Computed values

[RPA on RPBE's orbitals, for r²SCAN+rVV10's lowest face] half-Heusler LiMgAs: surface energy by the RPA = 0.81 J/m²
[r²SCAN] NaBaAgH4 (space group P3m1): net moment = 0.00 μB/atom
[r²SCAN] orthorhombic BaCu₅P₃ (space group Cmcm): net moment = 0.00 μB/atom
[r²SCAN] tetragonal Hf₂TaSi₂ (space group P4/mbm), (310) facet: surface energy = 2.61 J/m2
[r²SCAN+rVV10] orthorhombic Ba₃CuZn₃ (space group Imm2): density = 5.14 g/cm³, energy above competing phases = 49 meV/atom, cohesive energy = 2.38 eV/atom, states at Fermi level = 0.73 per eV per atom
[r²SCAN+rVV10] monoclinic CoNbO₄ (space group C2/m): net moment = 0.00 μB/atom
[r²SCAN+rVV10] trigonal ZnMnB₄C₁₆N₁₆ (space group P-3m1): energy of formation = 0.19 eV/atom
[r²SCANh] rhombohedral Bi₇Cd₁₆GaSb₈O₄₈ (space group R3) (remark: with spin-orbit coupling): energy above competing phases = 57 meV/atom
[r²SCAN] rhombohedral RbHf₂(AsO₄)₃ (space group R-3c): density = 4.88 g/cm³, energy above competing phases = -41 meV/atom, cohesive energy = 5.43 eV/atom
[DD-r²SCANH with spin-orbit coupling] monoclinic SiTeS (space group P2₁/c): excess of the least direct gap over the band gap by DD-r2SCANH = 0.09 eV
[r²SCAN+D4] rhombohedral Y₃C (space group R-3m): energy of formation = -0.26 eV/atom
[HSE06] Sm3AgSiS7 (space group P63): volume = 21.4 Å³/atom
[HSE06] triclinic Ti₂ON₂ (space group P1): energy of formation = -2.02 eV/atom
[r²SCAN+rVV10] Y2NiBi4 (space group P-4m2): bulk modulus = 69 GPa
[r²SCAN+rVV10] chalcopyrite MgSiAs2 (space group I-42d), (110) surface: ionization energy = 5.49 eV
[r²SCAN+rVV10] orthorhombic La₂Ni₃ (space group Cmce): energy of formation = -0.27 eV/atom
[r²SCAN+rVV10] orthorhombic InS (space group Pnnm): volume = 23.7 Å³/atom; vs experiment: volume 23.29 Å³/atom (diffraction)
[r²SCAN] cubic ThIr₃ (space group Pm-3m): net moment = 0.00 μB/atom
[r²SCAN] high-temperature clinoenstatite (MgSiO₃) (space group C2/c): net moment = 0.00 μB/atom
[r²SCAN] orthorhombic Mg₃Mo₂O₉ (space group Pnma), no spin: density = 3.44 g/cm³, cohesive energy = 5.53 eV/atom
[r²SCAN] rhombohedral Li₃Al₂ (space group R-3m), (01-12) facet: surface energy = 0.87 J/m2
[r²SCAN] orthorhombic Zr₇Pt₁₀ (space group Cmce), (310) facet: surface energy = 2.01 J/m2
[r²SCAN] tetragonal HfNbC (space group P4/nmm): shear modulus = 96 GPa, Young's modulus = 247 GPa
[r²SCAN] tetragonal BaRu₂Sb₂ (space group I4/mmm): bulk modulus = 63 GPa
[r²SCAN+rVV10] hexagonal BaRhAs (space group P6₃/mmc): shear modulus = 23 GPa, Young's modulus = 63 GPa
[HSE06] monoclinic AgMnP₂S₆ (space group C2): computed least direct gap = 0.49 eV
[the study of a defect in DD-RSH-CAM (with r²SCAN+rVV10's lattice and size correction)] monoclinic SiS₂ (space group P2₁/c), Te-for-Si substitution (Te(Si)): defect's donor level by DD-RSH-CAM, below the conduction-band bottom = 3.64 eV, defect's acceptor level by DD-RSH-CAM, above the valence-band top = 3.51 eV, defect's deepest level by DD-RSH-CAM, from the nearer band edge = 1.49 eV
[HSE06] monoclinic SrV₃O₈ (space group C2/m) (remark: the magnetic order is undecided): largest atomic moment = 0.77 μB, magnetisation = 0.07 T, lead of parallel spins over the best other order = 0.0 meV per magnetic atom
[r²SCAN] orthorhombic Nb₃C₂ (space group Immm): shear modulus = 134 GPa, Young's modulus = 336 GPa
[rev-vdW-DF2] trigonal Ba₂Ni₃ (space group P-3m1): barrier to sliding = 0.37 meV/Å², barrier to sliding, at the harder gap if there are two = 0.37 meV/Å²
[r²SCAN+rVV10] orthorhombic CdSeO₃ (space group Pnma): net moment = 0.00 μB/atom
[r²SCAN] orthorhombic Zr₅Ge₂Bi₂ (space group Cmce): shear modulus = 35 GPa, Young's modulus = 96 GPa